DFT results

Task: estimate the LDA result for the (100) surface of Ca2Au2Pb in P4/mbm (11.7 Å film) (remark: doubtful).
Answer: density of states within about 0.2 eV of the Fermi level 0.492 states/eV per atom

Q: What does HSE06 give for GeCrTe₃ in #148?
A: The largest spin moment on one atom is 3.359 μB.
Experimentally, it has an ordered moment of 3 μB (layered van der Waals crystal, ferromagnetic, single crystal, for Cr, 10 K, magnetization).

Task: estimate the PW91 result for the (001) surface of rock-salt InN in Fm-3m (9.3 Å film) (remark: doubtful).
Answer: density of states within about 0.2 eV of the Fermi level 0.064 states/eV per atom

Task: estimate the PET-MAD-S 1.6 (machine-learned potential) result for a neutral S-site vacancy (VS) (site 1 of 4) in Ta₃NbS₈ in #12 (pure-element reservoirs, 24-atom supercell) (remark: doubtful: it includes the strain energy of another functional's geometry).
Answer: formation energy 3.5 eV

Task: estimate the GGA-PBE result for CoPdNi in #107.
Answer: bulk modulus 186 GPa

Q: What does LDA give for the (010) face of Sb₄Se₃Te₃ in #12 (t_film = 8.3 Å)?
A: The ionization energy is 5.1 eV.

Q: What does PET-OMat-S (machine-learned potential) give for NiCuAl in F-43m?
A: The formation energy is -0.1 eV/atom.

Q: What does B3LYP give for a neutral N-site vacancy (VN) (site 3 of 6) in Ga₂AlN₃ in #8 (supercell size: 36 atoms)?
A: The calculated widest gap near the Fermi level is 2.865 eV and the calculated gap between filled and empty levels is 0.000 eV.
Measurements on Ga2AlN3 (alloy, P63mc) find a band gap of 4.09 eV (film, photoluminescence peak).

Task: estimate the r²SCAN result for a neutral Ge-site vacancy (VGe) in GeSb₂Te₄ (GST-124) in #166 (pure-element reservoirs, 28-atom supercell).
Answer: formation energy 0.5 eV

Task: estimate the PBE+D3(BJ) result for a 2D sheet of BiVSe₄ in #10 (N = 2 layers) (remark: doubtful: the cells may differ in a second way, such as a distortion that only some of them made, so their differences needn't come from the stated change).
Answer: cleavage energy 0.5 J/m2

Task: estimate the PBE0@PBE result for a sheet of ZrPtS2Se2 in Pm (4 layers).
Answer: calculated smallest direct gap 1.591 eV

Q: What does GGA-PBE give for a neutral N-site vacancy (VN) in Ca₂NI in #166 (pure-element reservoirs, 28-atom supercell) (remark: doubtful: it includes the strain energy of another functional's geometry)?
A: The formation energy is 3.4 eV.

Task: estimate the GGA-PBE result for Ba₃Zr₂HfO₉ in #164.
Answer: lattice constant a 5.963 Å and lattice constant c 7.303 Å

Q: What does HSE06@PBE give for C substituting for Si (next to 3 Si and 1 Sn) in SnSi7 in P-43m (1 in 28)?
A: The calculated widest gap near the Fermi level is 0.645 eV and the calculated gap between filled and empty levels is 0.645 eV.

Task: estimate the PW91 result for the (110) face of W (wolfram) (t_film = 9.0 Å).
Answer: density of states within about 0.2 eV of the Fermi level 0.701 states/eV per atom

Q: What does HSE06@PBE give for the (110) face of GaTaO₄ (gallium orthotantalate) in #141 (t_film = 6.8 Å)?
A: The ionization energy is 8.8 eV.